Computed values

| formula | space group | case | method | remark | result | experimental value |
|---|---|---|---|---|---|---|
| Ge3Zr2TiO9 | No. 143 | - | HISS | - | computed widest gap near the Fermi level 4.096 eV; computed gap between filled and empty levels 4.096 eV | - |
| Ca3GeN3 | No. 148 | V(Ca)^{0}, 28-atom host supercell | AK13 | - | computed widest gap near the Fermi level 1.159 eV; computed gap between filled and empty levels 1.159 eV | - |
| Mg3Pb12TeS11Se3 | Cm | - | HSE06 | - | computed widest gap near the Fermi level 0.973 eV; computed gap between filled and empty levels 0.973 eV | - |
| Zn4Se3Te | Amm2 | neutral Zn vacancy (next to 2 Se and 2 Te), 32-atom cell | HSE06 | - | computed widest gap near the Fermi level 1.513 eV; computed gap between filled and empty levels 0.000 eV | - |
| 2H epsilon-GaSe | - | - | rVV10 | - | computed widest gap near the Fermi level 0.300 eV; computed gap between filled and empty levels 0.300 eV | band gap = 1.95 eV (epsilon (2H) layered polytype, optical absorption) |
| Al2CaO4 | No. 11 | Te(Ca), substitution level 1/4 | DD-RSH-CAM | - | computed widest gap near the Fermi level 5.063 eV; computed gap between filled and empty levels 5.063 eV | - |
| Zn3Hg3Se4Te2 | No. 8 | V(Te)^{0} (next to 2 Hg and 2 Zn), 36-atom host supercell | LDA | - | computed widest gap near the Fermi level 0.632 eV; computed gap between filled and empty levels 0.632 eV | - |
| fergusonite NbLuO4 | - | - | r2SCAN+rVV10 | - | computed widest gap near the Fermi level 4.144 eV; computed gap between filled and empty levels 4.144 eV | - |
| Hf3S3Se2Te | - | Te(S)^{0} in a sheet, 36-atom host supercell | HSEsol | - | computed widest gap near the Fermi level 1.052 eV; computed gap between filled and empty levels 1.052 eV | - |
| Al3As2Sb | No. 31 | Zn(Al) (next to 4 As), 2.78% Zn-doped | HSE06 | doubtful: the run may have ended in a false, metastable or unconverged electronic or spin state | computed widest gap near the Fermi level 1.172 eV | - |
| Al2NiO4 | No. 74 | V(Al)^{0} (6-fold site), 28-atom host supercell | HSE06 | - | computed widest gap near the Fermi level 0.954 eV; computed gap between filled and empty levels 0.277 eV; net spin moment of the cell 5 μB; largest spin moment on one atom 1.222 μB | undoped Al2NiO4 (spinel, Fd-3m): optical gap = 3.34 eV (ceramic, 298 K, UV-Vis absorption) |
| CdSiP2 | I-42d | Se substituting for Cd, 1 in 10 | PBEsol0 | - | computed widest gap near the Fermi level 2.462 eV; computed gap between filled and empty levels 2.462 eV | undoped CdSiP2 (chalcopyrite, I-42d): band gap = 2.2 eV (0 K) |
| Zn4Hg3CdTe8 | No. 25 | V(Te)^{0} (next to 1 Cd, 2 Hg and 1 Zn), 32-atom host supercell | HSE06 | - | computed widest gap near the Fermi level 0.599 eV; computed gap between filled and empty levels 0.599 eV | - |
| Ge11Si | No. 5 | As(Ge) (site 1 of 6), substitution level 1/44 | HSE06 | - | computed widest gap near the Fermi level 0.617 eV; computed gap between filled and empty levels 0.000 eV | - |
| AlGaIn2P4 | No. 6 | Ge(P) (site 3 of 8), substitution level 1/16 | r2SCAN+rVV10 | - | computed widest gap near the Fermi level 1.127 eV; computed gap between filled and empty levels 0.000 eV | undoped Al0.25Ga0.25In0.5P (alloy, F-43m): band gap = 2.25 eV (disordered alloy, at direct-indirect crossover composition) |
| InSc4YN6 | No. 164 | P(N) (next to 3 Sc and 3 Y), substitution level 1/18 | MS1 | - | computed widest gap near the Fermi level 0.480 eV; computed gap between filled and empty levels 0.480 eV | - |
| wurtz-stannite CdAg2GeS4 | - | P(S) (site 1 of 3), substitution level 1/16 | HSE06 | doubtful | computed widest gap near the Fermi level 0.941 eV | undoped CdAg2GeS4 (orthorhombic, Pna2_1, Pna21): band gap = 2.32 eV |
| Ba2InSbSe5 | P21 | - | PBEsol | - | computed widest gap near the Fermi level 0.722 eV; computed gap between filled and empty levels 0.722 eV | Ba2InSbSe5 (orthorhombic): band gap = 1.92 eV |
| Ga4In3P6As | No. 44 | Se(P) (site 3 of 6), substitution level 1/12 | PBEsol | - | computed widest gap near the Fermi level 0.531 eV; computed gap between filled and empty levels 0.000 eV | - |
| In7P5Sb2 | No. 8 | Zn(In) (site 6 of 7), substitution level 1/21 | HISS | - | computed widest gap near the Fermi level 0.219 eV; computed gap between filled and empty levels 0.000 eV | - |
| Ag2Rb2GeS4 | No. 15 | P(S) (site 2 of 2), substitution level 1/16 | r2SCAN | - | computed widest gap near the Fermi level 1.453 eV; computed gap between filled and empty levels 0.718 eV | - |
| SiSSe | Cmmm | I substituting for Se, 1 in 16 | HSE06+D3(BJ) | - | computed widest gap near the Fermi level 2.729 eV; computed gap between filled and empty levels 0.000 eV | - |
| CsKCd2Sb2 | P-3m1 | In substituting for Cd, 1 in 8 | CAM-B3LYP | doubtful: a missing or small moment may come from starting with too little spin, or none | computed widest gap near the Fermi level 0.521 eV; computed gap between filled and empty levels 0.000 eV; net spin moment of the cell 0.000 μB; largest spin moment on one atom 0.000 μB | - |
| Cu3PS4 | Pmn21 | Sn substituting for Cu (site 1 of 2), 1 in 12 | mBJ | - | computed widest gap near the Fermi level 1.031 eV; computed gap between filled and empty levels 0.000 eV | - |
| Zn3MgSi2O8 | No. 44 | V(Zn)^{0} (4-fold site), 28-atom host supercell | HSE06 | - | computed widest gap near the Fermi level 3.282 eV; computed gap between filled and empty levels 0.174 eV; net spin moment of the cell 2 μB; largest spin moment on one atom 0.369 μB | - |
| PbCs2GeBr6 | No. 225 | Se(Br), 16.7% Se-doped | LDA | - | computed widest gap near the Fermi level 0.614 eV; computed gap between filled and empty levels 0.000 eV | - |
| HfCl2Br2 | No. 13 | La(Hf), substitution level 1/6 | DSH | - | computed widest gap near the Fermi level 2.836 eV; computed gap between filled and empty levels 2.613 eV; net spin moment of the cell 1 μB; largest spin moment on one atom 0.496 μB | - |
| VCs2Br6 | No. 225 | - | N12-SX | doubtful | computed widest gap near the Fermi level 1.718 eV; computed gap between filled and empty levels 1.718 eV | - |
| chalcopyrite BeSiP2 | - | Cu(Be), substitution level 1/16 | r2SCAN+SOC | - | computed widest gap near the Fermi level 1.275 eV; computed gap between filled and empty levels 0.000 eV | - |
| NaCsSe | No. 129 | - | DD-PBE0 | - | computed widest gap near the Fermi level 3.776 eV; computed gap between filled and empty levels 3.776 eV | - |
| cinnabar-type CdTe | - | Ca(Cd), 3.7% Ca-doped | HSE06 | - | computed widest gap near the Fermi level 0.937 eV; computed gap between filled and empty levels 0.937 eV | undoped CdTe (sphalerite, F-43m): band gap = 1.5 eV (at Γ) |
| Y2SiMoO8 | C2 | - | WC | - | computed widest gap near the Fermi level 2.336 eV; computed gap between filled and empty levels 2.336 eV | - |